First-principles data

[LDA] MgNbGa2 (P4/mmm): elastic stiffness constant C13 = 95.09 GPa, elastic stiffness constant C33 = 190.9 GPa, elastic stiffness constant C44 = 79.07 GPa, polycrystalline Poisson's ratio ν (Hill average) = 0.285, v_L (polycrystal) = 5.414 km/s, transverse acoustic velocity v_T in polycrystalline form = 2.970 km/s
[PBEsol] Pb4CdSTe4 (#166): elastic stiffness constant C13 = 39.15 GPa, elastic stiffness constant C33 = 67.76 GPa, elastic stiffness constant C44 = 27.37 GPa, polycrystalline Poisson's ratio ν (Hill average) = 0.314, v_L (polycrystal) = 3.094 km/s, transverse acoustic velocity v_T in polycrystalline form = 1.610 km/s
[PBEsol] Mg2YCo2 (#139): elastic stiffness constant C13 = 55.70 GPa, elastic stiffness constant C33 = 127.0 GPa, elastic stiffness constant C44 = 23.59 GPa, largest single-site spin moment (m_max) = 0.285 μ_B, polycrystalline Poisson's ratio ν (Hill average) = 0.333, v_L (polycrystal) = 4.851 km/s
[r²SCAN] ordered MgS0.8Te0.2 (#119): elastic stiffness constant C13 = 47.34 GPa, elastic stiffness constant C33 = 62.50 GPa, elastic stiffness constant C44 = 26.57 GPa, polycrystalline Poisson's ratio ν (Hill average) = 0.345, v_L (polycrystal) = 5.575 km/s, transverse acoustic velocity v_T in polycrystalline form = 2.712 km/s
[BEEF-vdW] RhIn2 (P4/mmm): elastic stiffness constant C13 = 58.65 GPa, elastic stiffness constant C33 = 173.1 GPa, elastic stiffness constant C44 = 32.29 GPa, polycrystalline Poisson's ratio ν (Hill average) = 0.304, v_L (polycrystal) = 4.025 km/s, transverse acoustic velocity v_T in polycrystalline form = 2.137 km/s
[PBEsol] Ta3Au (P4/mmm): elastic stiffness constant C13 = 179.4 GPa, elastic stiffness constant C33 = 259.2 GPa, elastic stiffness constant C44 = 78.79 GPa, polycrystalline Poisson's ratio ν (Hill average) = 0.367, v_L (polycrystal) = 4.097 km/s, transverse acoustic velocity v_T in polycrystalline form = 1.877 km/s
[PBEsol] VAu (#129): elastic stiffness constant C13 = 171.8 GPa, elastic stiffness constant C33 = 229.5 GPa, elastic stiffness constant C44 = 64.59 GPa, largest single-site spin moment (m_max) = 0.357 μ_B, directionally averaged bare plasma frequency = 4.264 eV, bare in-plane plasma frequency ω_p,ab = 4.678 eV
[PBEsol] Ga7AlAs7P (#160): elastic stiffness constant C13 = 34.12 GPa, elastic stiffness constant C33 = 146.3 GPa, elastic stiffness constant C44 = 38.69 GPa, polycrystalline Poisson's ratio ν (Hill average) = 0.245, Vickers hardness predicted by an empirical model = 6.610 GPa, v_L (polycrystal) = 5.109 km/s
[rev-vdW-DF2] Ca2SCl2 (#166): elastic stiffness constant C13 = 10.82 GPa, elastic stiffness constant C33 = 25.92 GPa, elastic stiffness constant C44 = 7.49 GPa, polycrystalline Poisson's ratio ν (Hill average) = 0.258
[PBEsol] hcp ruthenium (#194): elastic stiffness constant C13 = 194.8 GPa, elastic stiffness constant C33 = 704.6 GPa, elastic stiffness constant C44 = 206.0 GPa, polycrystalline Poisson's ratio ν (Hill average) = 0.246, v_L (polycrystal) = 7.109 km/s, transverse acoustic velocity v_T in polycrystalline form = 4.126 km/s [experimental value: C13 = 168.2 GPa (hcp), C33 = 640.5 GPa (hexagonal, single crystal, 293 K, ultrasonic), C44 = 189.2 GPa (hexagonal, single crystal, 293 K, ultrasonic), Poisson's ratio = 0.25 (hcp, 298 K, annealed), longitudinal speed of sound = 6530 m/s (hcp, 293 K), transverse speed of sound = 3.93 km/s (single crystal, 295 K)]
[PBEsol] trigonal barium disilicide (#164), at 1 GPa: elastic stiffness constant C13 = 38.23 GPa, elastic stiffness constant C33 = 83.85 GPa, elastic stiffness constant C44 = 57.08 GPa, polycrystalline Poisson's ratio ν (Hill average) = 0.227, v_L (polycrystal) = 5.144 km/s, transverse acoustic velocity v_T in polycrystalline form = 3.056 km/s [experimental value: BaSi2 (Pnma) at ambient pressure: longitudinal speed of sound = 4.1 km/s (measured sound velocity)]
[PBEsol] Sc2GaP (#166): elastic stiffness constant C13 = 60.35 GPa, elastic stiffness constant C33 = 105.9 GPa, elastic stiffness constant C44 = 54.64 GPa, directionally averaged bare plasma frequency = 4.196 eV, bare in-plane plasma frequency ω_p,ab = 4.529 eV, c-axis Drude plasma frequency = 3.434 eV